Cd2AgInS4 (space group Cm) | SCAN0 | calculated E_g (direct): 2.060 eV
α-germanium(II) telluride, under +3.6% shear between [11-20] and [1-100] | r2SCAN meta-GGA | average nearest-neighbor distance ⟨d_NN⟩: 2.789 Å | minimum first-shell coordination distance d_min of Te: 2.789 Å | longest Te–neighbour distance in the first coordination sphere: 3.342 Å
Ba2RuAgC (space group P4/mmm) | DFT-LDA | cell volume per atom: 24.8 Å³ per atom
Ba3In2O6 (space group I4/mmm), under +4.5% shear between [110] and [001] | HSE12 (remark: without LO-TO splitting) | highest optical phonon frequency at Γ: 586 cm-1
BeZn2STe2 (space group P63mc) | MACE-MPA-0 (machine-learned potential) | wavenumber of the lowest-lying optical phonon at the Brillouin zone centre (negative if imaginary): 24.68 cm-1
CaZrPbO5 (space group P-1) | DFT (PBEsol) | cell volume per atom: 14.0 Å³ per atom
stannite Cu2CdSnSe4 (space group I-42m), +1.5% uniaxial strain along [001] | r²SCAN+D3(BJ)+SOC | cell volume per atom: 24.2 Å³ per atom; vs lab value: unstrained Cu2CdSnSe4 (I-42m): volume 24.26 Å³/atom (diffraction)
ordered Mg0.25Hg0.25Zn0.25Cd0.25Te (space group Cm), (010) biaxial strain, ε_∥ = -3%, ε_⊥ = 0 | r2SCAN meta-GGA | wavenumber of the lowest-lying optical phonon at the Brillouin zone centre (negative if imaginary): 18.60 cm-1
ZnSiN2 (space group R3m), +2.25% shear strain between [1-100] and [0001] | optB88-vdW | calculated energy band gap: 0.72 eV
Hg3ZnTe4 (space group Amm2) | r2SCAN meta-GGA | unit-cell parameter a: 4.558 Å | lattice parameter b: 9.148 Å | c-axis lattice parameter: 12.94 Å | crystal density: 7.250 g/cm³ | average nearest-neighbor distance ⟨d_NN⟩: 2.753 Å | minimum first-shell coordination distance d_min of Hg: 2.815 Å
Cd2ZnSTe2 (space group I-4m2) | PET-OMAD-S+D3(BJ) (machine-learned potential) | ΔH_f: -0.40 eV/atom
hexagonal molybdenum(IV) telluride, at 1 GPa | rev-vdW-DF2 (remark: without LO-TO splitting) | highest optical phonon frequency at Γ: 285 cm-1; vs lab value: MoTe2 (P63/mmc) at ambient pressure: highest zone-centre phonon 290 cm⁻¹ (micro-Raman)
CuAlSSe (space group I212121) | DFT (PBEsol) | cell volume per atom: 19.6 Å³ per atom
Ga4AlAs3N2 (space group C2), at 16 GPa | DFT (PBEsol) | wavenumber of the lowest-lying optical phonon at the Brillouin zone centre (negative if imaginary): 94.87 cm-1
ordered BaGa2Se0.5S1.5Te2 (space group Pm) | PBEsol+D3(BJ) (remark: doubtful: it includes the strain energy of another functional's geometry) | ΔH_f: -0.93 eV/atom
Pt2Se2ClF3 (space group P1) | rVV10 | ΔH_f: -0.94 eV/atom
Mg3VO4 (space group P2/c), -2.4% biaxial strain in the (100) plane | DFT (PBEsol) | calculated energy band gap: 1.33 eV
RuO4 (ruthenium tetraoxide) (space group C2/c), at 6 GPa | BEEF-vdW | calculated energy band gap: 2.23 eV
BaAu3Si (space group R3m) | DFT (PBEsol) (remark: without LO-TO splitting) | highest optical phonon frequency at Γ: 311 cm-1
NiIr3Co4 (space group C222) | HISS | cell volume per atom: 12.9 Å³ per atom
LaInSi2 (space group P-3m1) | optPBE-vdW | near-Fermi-level density of states (DOS, window half-width ≈ 0.2 eV): 0.326 states/eV per atom
Mg2Y2LuIn (space group P-3m1), biaxial ε_∥ = +1.5%, (0001) plane | PET-OMAD-S (machine-learned potential) | cell volume per atom: 26.1 Å³ per atom
CaNiCN (space group P4/nmm) | r2SCAN meta-GGA | calculated energy band gap: 0.00 eV
AlSiO3 (space group P-31m) | LAK | ΔH_f: -2.97 eV/atom
V9Ti2Re (space group Cmmm), biaxial ε_∥ = +3%, (010) plane | rMS-RPBEl | near-Fermi-level density of states (DOS, window half-width ≈ 0.4 eV): 1.516 states/eV per atom
LiO (space group P42/mnm), at 10 GPa | HSE06 hybrid DFT | calculated E_g (direct): 5.976 eV; vs lab value: LiO (P63/mmc) at ambient pressure: optical gap 3.0 eV (powder, 295 K, UV/Vis diffuse reflectance)
LaHg3Al (space group I4mm), -0.5% biaxial strain in the (001) plane | v2-sregTM | near-Fermi-level density of states (DOS, window half-width ≈ 0.2 eV): 0.419 states/eV per atom
Na2LiInBr2Cl4 (space group P1) | PET-MAD-S 1.6 (machine-learned potential) | bulk modulus B_0: 16 GPa
Ba2CaTe3 (space group P-3m1) | SevenNet-l3i5 (machine-learned potential) | cell volume per atom: 40.0 Å³ per atom
VPtS2Se2 (space group P3m1) | MS2 | net spin moment: 0.18 μB/atom
RuIn3 (space group P42/mnm), +1.6% uniaxial deformation along [110] | HSE06 hybrid DFT | calculated E_g (direct): 1.047 eV
BeCd2ZnTe4 (space group I-4) | r²SCAN+D3(BJ) (remark: doubtful: it includes the strain energy of another functional's geometry) | ΔH_f: -0.49 eV/atom